Compound  Symmetry  Case  Theory  Remark  Result  lab value
trigonal NiCo5Pd2  P3m1  -  PBE  -  V/N 12.2 Å³ per atom  -
orthorhombic NbOSe  Cmmm  -  LDA  -  near-Fermi-level density of states (DOS, window half-width ≈ 0.2 eV) 0.539 states/eV per atom  -
trigonal ZrSi3C2Ge2  P3m1  at p = 10 GPa  PBEsol  -  near-Fermi-level density of states (DOS, window half-width ≈ 0.2 eV) 0.311 states/eV per atom  -
tetragonal ZrNbN2  P4/mmm  -  r2SCAN  -  V/N 11.4 Å³ per atom  -
thortveitite-type cadmium pyroarsenate  -  -3.6% axial strain along [001] at fixed cross-section  PBEsol  -  mean nearest-neighbour distance 1.788 Å; shortest Cd–neighbor distance in the first coordination shell 2.207 Å; longest center-to-vertex distance in the Cd coordination polyhedron 2.308 Å  -
monoclinic In4B3P7  Cm  -  PET-OMat-S+D3(BJ) (machine-learned potential)  -  frequency of the lowest Γ-point optical mode (negative values denote imaginary frequencies) 39.96 cm^-1  -
cubic nickel antimonide  Fm-3m  -  PW91  -  E_f 0.00 eV/atom  NiSb (P63/mmc): formation enthalpy -68 kJ/mol
monoclinic NiAgCu2  P21/m  -2% biaxial strain parallel to (010)  PBEsol  -  lattice parameter a 4.455 Å; lattice parameter b 2.699 Å; cell length c 8.326 Å; density ρ 9.905 g/cm³; mean nearest-neighbour distance 2.477 Å; shortest Ag–neighbor distance in the first coordination shell 2.599 Å  -
orthorhombic Ag2CuAl  Pmm2  -  PET-MAD-S 1.6 (machine-learned potential)  -  V/N 15.1 Å³ per atom  -
Ti2ReMoS8  P3m1  -  r2SCAN  doubtful: the run may have ended in a false, metastable or unconverged electronic or spin state  largest local magnetic moment (spin contribution) 0.012 μB  -
hexagonal MgY  P-6m2  -  RPBE  -  calculated bandgap 0.00 eV  -
Ge4SSe3  Pm  +1.2% uniaxial strain along [100]  rVV10  without LO-TO splitting  highest optical phonon frequency at Γ 272 cm^-1  -
WTiC2  Pmm2  -  PET-MAD-S 1.6 (machine-learned potential)  -  V/N 10.5 Å³ per atom  -
hexagonal AuNiO2  P63/mmc  uniaxially strained by -1.5% along [1-100]  LDA  -  magnetic moment 0.12 μB per atom  -
trigonal Zn3SeTe2  P3m1  -  r2SCAN+D3(BJ)  -  E_f -0.61 eV/atom  -
tetragonal Au2GaAlS4  I-4  at p = 4.5 GPa  PET-MAD-S 1.6+D3(BJ) (machine-learned potential)  -  V/N 19.6 Å³ per atom  -
hexagonal vanadium disilicide  -  uniaxially strained by -3% along [11-20]  rev-vdW-DF2  -  near-Fermi-level density of states (DOS, window half-width ≈ 0.2 eV) 0.589 states/eV per atom  -
trigonal TaNb2Ru9  P-3m1  ε_biax = -2.4% in the (10-10) plane, all other strains zero  PET-OMat-S (machine-learned potential)  -  E_strained − E_unstrained 35.00 meV atom⁻¹; mean in-plane stress σ_∥ (positive = tensile) -16.84 GPa  -
trigonal ordered MoS1.5Se0.5  P3m1  uniaxially strained by +0.5% along [1-100]  PBE+D3(BJ)  -  lattice parameter a 3.190 Å; cell length c 12.22 Å; density ρ 5.675 g/cm³; mean nearest-neighbour distance 2.421 Å; shortest Mo–neighbor distance in the first coordination shell 2.397 Å; longest center-to-vertex distance in the Mo coordination polyhedron 2.522 Å  -
monoclinic ordered In2Te2.5S0.5  Cm  -  PBEsol  -  V/N 33.9 Å³ per atom  -
Ti5Al2C3 MAX phase  -  -1.5% biaxial strain parallel to (0001)  r2SCAN  -  V/N 12.9 Å³ per atom  -
monoclinic Sc4Ir7Co  C2/m  -  MACE-MPA-0 (machine-learned potential)  without LO-TO splitting  highest optical phonon frequency at Γ 254 cm^-1  -
Pt2NiCu3  Cm  -3% biaxial strain in the (001) plane  PBEsol  -  V/N 12.1 Å³ per atom  -
hexagonal ordered InSe0.25S0.75  P-6m2  -  MACE-MPA-0+D3(BJ) (machine-learned potential)  -  V/N 28.0 Å³ per atom  -
trigonal InGa3P3As  P3m1  -  GFN1-xTB (tight binding)  -  stiffness matrix element C44 28.19 GPa; VRH Poisson's ratio 0.285; empirically estimated Vickers hardness 5.238 GPa; aggregate compressional wave velocity V_P 5.138 km s⁻¹; S-wave velocity of the polycrystalline material 2.817 km s⁻¹; Debye temperature derived from elastic moduli 327.1 K  -
rhombohedral ordered Zr0.75Ti0.25Zn2  R3m  uniaxially strained by +2.25% along [0001]  r2SCAN  -  strain averaged over the two transverse directions -0.605 %  -
tetragonal Ti6InAlC2  P4/mmm  +6.75% [001]/[100] shear strain  PET-OMAD-S (machine-learned potential)  -  E_strained − E_unstrained 15.14 meV atom⁻¹; shear stress 5.101 GPa  -
tetragonal TiTaW2Mo4  P4/mmm  ε_biax = +2.25% in the (001) plane, all other strains zero  LDA  -  near-Fermi-level density of states (DOS, window half-width ≈ 0.2 eV) 0.585 states/eV per atom; E_strained − E_unstrained 29.53 meV atom⁻¹; mean in-plane stress σ_∥ (positive = tensile) 13.30 GPa  -
Ag3AsS3  R3c  +3% uniaxial strain along [0001]  PBEsol  -  lattice parameter a 10.51 Å; cell length c 9.045 Å; density ρ 5.692 g/cm³; mean nearest-neighbour distance 2.346 Å; shortest As–neighbor distance in the first coordination shell 2.301 Å; longest center-to-vertex distance in the As coordination polyhedron 2.301 Å  unstrained Ag3AsS3 (R3c): a = 10.82, c = 8.69 Å (diffraction); unstrained Ag3AsS3 (proustite, R3c): density 5.55 g/cm³
Ag3Br2I  I4/mmm  -  HSE06@PBE  -  calculated direct gap E_g,dir 3.671 eV  -
tetragonal BaPd2P2  I4/mmm  initial space group I4/mmm  rev-vdW-DF2  -  S-wave velocity of the polycrystalline material 2.495 km s⁻¹; Debye temperature derived from elastic moduli 308.7 K  -
rhombohedral ordered Ga1.5Al0.5O3  R32  ordered, space group R32, 38% unlike pairs  LDA  doubtful: it includes the strain energy of another functional's geometry  E_f -2.52 eV/atom  -